{"formula": "Sr2YF7", "sg": "P1", "xc": "r²SCAN", "volume [Å³ per atom]": 14.0}
{"formula": "MgCuZn3", "sg": "Cm", "xc": "r²SCAN", "volume [Å³ per atom]": 14.7}
{"formula": "YPd3Bi3", "sg": "P63/mmc", "xc": "r2SCAN+rVV10", "volume [Å³ per atom]": 22.5}
{"formula": "beta-Li3Sb", "xc": "r²SCAN", "volume [Å³ per atom]": 17.5, "experimental value": "volume 17.75 Å³/atom (diffraction)"}
{"formula": "BeFe(SCN)4", "sg": "P2/m", "xc": "r2SCAN+rVV10", "volume [Å³ per atom]": 14.5}
{"formula": "ordered In1.5Ga0.5O3", "sg": "Ia-3", "xc": "r²SCAN", "volume [Å³ per atom]": 12.3}
{"formula": "Ti4V4N7", "sg": "I4/mmm", "xc": "r²SCAN", "volume [Å³ per atom]": 9.7}
{"formula": "Ca2ScS3", "sg": "P-3m1", "xc": "r²SCAN", "volume [Å³ per atom]": 20.9}
{"formula": "Al2BiP", "sg": "I-42d", "xc": "r2SCAN+rVV10", "volume [Å³ per atom]": 25.4}
{"formula": "GaHfSbO6", "sg": "Pca21", "xc": "r2SCAN+rVV10", "volume [Å³ per atom]": 10.8}
{"formula": "Ga2Ge7", "sg": "Cmc21", "xc": "r²SCAN", "volume [Å³ per atom]": 22.7}
{"formula": "NbAuSn2", "sg": "P6/mmm", "xc": "r²SCAN", "volume [Å³ per atom]": 23.3}
{"formula": "FePd3Al4", "sg": "Im-3m", "xc": "r²SCAN", "volume [Å³ per atom]": 13.8}
{"formula": "BiCd2Cl7", "sg": "P21", "xc": "HSE06+D3", "volume [Å³ per atom]": 29.5}
{"formula": "ZrPdB", "sg": "Pnma", "xc": "r²SCAN", "volume [Å³ per atom]": 14.0}
{"formula": "InMo3N5", "sg": "P63/mmc", "xc": "r²SCAN", "volume [Å³ per atom]": 11.0}